Calculated properties

Within LDA, ScAlO3 (R3c) is found to have a me* of 3.09 mₑ.
Within PET-OMAD-S+D3(BJ) (machine-learned potential), a neutral phosphorus-on-nitrogen antisite defect in Al6PN2As3 (P31m) (relative to the pure elements, supercell of 36 atoms) is found to have an energy of formation of 1.01 eV.
TlGaSSe (P-6m2) was studied in rVV10, where its unit cell dimension a equals 3.940 angstrom and its unit-cell edge length c equals 16.16 angstrom.
MgAl2 (P-3m1) was studied in PBEsol, where its unit cell dimension a equals 2.976 angstrom, its unit-cell edge length c equals 14.21 angstrom, its volumetric mass density equals 2.384 g/cm³, its mean nearest-neighbour distance equals 2.860 angstrom and its shortest interatomic distance equals 2.786 angstrom.
MgGeO3(100) (C2/m) (slab thickness = 6.2 Å) was studied in HSE06, where its calculated VBM–CBM gap equals 5.39 eV. As measured, bulk MgGeO3 (Pbca) has an optical gap of 5.68 eV (polycrystal, 295 K, diffuse reflectance).
A substitutional gallium impurity at the germanium site (next to 1 S and 2 Se) in SnGe3SSe3 (Pm) (substitution level 1/12) was studied in r2SCAN, where its total spin moment per cell equals 1 μB and its largest atomic spin magnetic moment equals 0.187 μB.
A neutral Ti-on-Nb antisite in Ti5Nb (P6/mmm) (36-atom cell, Ti-rich) was studied in r2SCAN+SOC (remark: doubtful: it includes the strain energy of another functional's geometry), where its energy of formation equals -0.01 eV.
NaYS2(11-20) (R-3m) (slab thickness = 6.0 Å) was studied in BLYP (remark: doubtful: it includes the strain energy of another functional's geometry), where its surface energy σ equals 0.84 J/m2.
A two-dimensional crystal of GeBiInSe4 was studied in r2SCAN, where its E_vac − E_CBM equals 4.97 eV.
Within PBE0@PBE, a two-dimensional crystal of In3AlGa2S3Se3 (Cm) (layer count 2) (remark: doubtful) is found to have an E_vac − E_CBM of 3.27 eV.
Pd was studied in PBEsol, where its electronic DOS in a window of about ±0.2 eV centered on the Fermi energy equals 2.119 states/eV per atom and its ⟨vF⟩ equals 2.975 10⁵ m/s.
Within PET-OMat-S (machine-learned potential), ZrFePdSi2 (I-4m2) is found to have an elastic stiffness c44 of 76.68 GPa, a Poisson's ratio νH in the Hill approximation of 0.296, a polycrystalline longitudinal sound velocity of 6.246 km/s, a vt (polycrystal) of 3.364 km/s and a θD from the mean sound velocity of 455.1 K.
PbSe (Cmcm) was studied in LDA, where its calculated VBM–CBM gap equals 0.63 eV. As measured, PbSe (halite, Fm-3m) has a band gap of 0.26 eV (298 K).
TlGaSe2 (I4/mcm) was studied in PBE, where its volumetric mass density equals 6.497 g/cm³, its mean nearest-neighbour distance equals 2.668 angstrom, its unit cell dimension a equals 8.224 angstrom, its unit-cell edge length c equals 6.531 angstrom and its average bond length from Ga to its 4 closest atoms equals 2.470 angstrom. As measured, it has a density of 6.72 g/cm³ (TlSe type, high-pressure form II, directly measured density) and a = 8.053, c = 6.417 Å (TlSe type, high-pressure form II, X-ray diffraction).
A neutral nickel-on-silicon antisite defect in PtNiSi (I-4m2) (calculated in a cell of 24 atoms) was studied in PBE, where its average displacement of first-nearest-neighbor atoms away from the defect site equals 0.036 angstrom and its maximum displacement of a host atom from its unrelaxed position equals 0.037 angstrom.
Na2Au(101) (I4/mcm) (slab thickness = 10.9 Å) was studied in PBEsol, where its WF equals 2.87 eV.
Within PBE, Nb2AsP(010) (Imm2) (slab thickness = 3.4 Å) is found to have an E_vac − E_CBM of 4.79 eV.
Within PBEsol, the (10-10) surface of NiAs-type NiBi (P63/mmc) (14.2 Å film) is found to have a surface energy σ of 0.86 J/m2.
Within SevenNet-0 (machine-learned potential), SrPb2F6 (P-3m1) is found to have an incompressibility of 61 GPa.
MnFe2Al (Immm) (under +0.75% of biaxial strain in the (100) plane ({110} on the underlying cubic axes)) was studied in PBEsol, where its largest atomic spin magnetic moment equals 2.105 μB.
A substitutional hafnium impurity at the tin site in a sheet of TiSn2S6 (substitution level 1/6) was studied in PBE, where its unit cell dimension a equals 3.611 angstrom, its lattice parameter b equals 18.91 angstrom, its avg. dopant–NN distance (6 neighbors) equals 2.561 angstrom and its change in the in-plane area per atom equals -0.259 %.
Within PBE, ScNi2Si2(100) (I4/mmm) (slab thickness = 3.8 Å) is found to have a surface energy σ of 1.76 J/m2.
WMoGeSi3 (Amm2) was studied in PBEsol, where its average volume per atom equals 13.7 Å³/atom.
A substitutional gallium impurity at the silicon site (site 1 of 2) in GeSi3O8 (P2/m) (substitution level 1/12) was studied in PBEsol, where its unit cell dimension a equals 4.270 angstrom, its lattice parameter b equals 2.748 angstrom, its unit-cell edge length c equals 8.566 angstrom, its avg. dopant–NN distance (6 neighbors) equals 1.925 angstrom and its lattice volume change on a per-atom basis equals 1.729 %.